Calculated properties

When β-copper(I) thiocyanate in P6$_3$mc is calculated with HSE06 hybrid DFT, the calculated minimum direct band gap is 3.64 eV. Measurements on CuSCN (rhombohedral beta-CuSCN, R3m) find a smallest direct gap of 3.84 eV (film, UV-vis absorption).

When MgTaNbO$_6$ in P-42$_1$m is calculated with HSE06 hybrid DFT, the calculated minimum direct band gap is 3.86 eV.

When CuBS$_2$ in P2$_1$/c is calculated with HSE06 hybrid DFT, the calculated minimum direct band gap is 1.83 eV. In experiments on CuBS2 (I-42d), the optical gap is 3.61 eV (at an unstated temperature, by diffuse reflectance, on a powder).

When YCu2ScTe4 in P3m1 is calculated with HSE06 hybrid DFT, the calculated minimum direct band gap is 1.60 eV, the calculated E$_g$ (with SOC) is 0.84 eV, the calculated density is 5.85 g/cm3 and the energy above the convex hull of competing phases is 31 meV/atom.

When LaSbN$_2$ in Cc is calculated with HSE06 hybrid DFT, the calculated minimum direct band gap is 1.86 eV and the calculated E$_g$ (with SOC) is 1.63 eV.

When Na$_4$O(SO$_4$) in P2$_1$ is calculated with HSE06 hybrid DFT, the calculated minimum direct band gap is 3.89 eV.

When β-indium monoselenide is calculated with HSE06 hybrid DFT, the calculated minimum direct band gap is 1.07 eV and the calculated E$_g$ (with SOC) is 1.04 eV. In the lab, it shows a band gap of 1.34 eV (as the energy of the lowest free exciton, at 17 K, by optical absorption, on a single crystal) and a band gap of 1.34 eV (12 K, photoluminescence).

When Zn$_2$SiS$_4$ in I-42m is calculated with HSE06 hybrid DFT, the calculated minimum direct band gap is 4.28 eV, the calculated density is 3.23 g/cm3 and the energy above the convex hull of competing phases is 18 meV/atom.

When ordered ZnZr$_{0.5}$Ti$_{0.5}$N$_2$ in Pc is calculated with HSE06 hybrid DFT, the calculated minimum direct band gap is 4.13 eV, the calculated E$_g$ (with SOC) is 3.63 eV, the calculated density is 5.30 g/cm3 and the energy above the convex hull of competing phases is 29 meV/atom.

We ran HSE06 hybrid DFT on W$_7$Se$_{22}$ in P1 and found that its calculated minimum direct band gap is 1.90 eV and its calculated E$_g$ (with SOC) is 1.57 eV.

We ran HSE06 hybrid DFT on Na$_2$ScInSe$_4$ in P2/m and found that its calculated minimum direct band gap is 1.76 eV and its calculated E$_g$ (with SOC) is 1.37 eV.

When magnesium aluminate (MgAl$_2$O$_4$) in Pmma is calculated with HSE06 hybrid DFT, the calculated minimum direct band gap is 6.52 eV.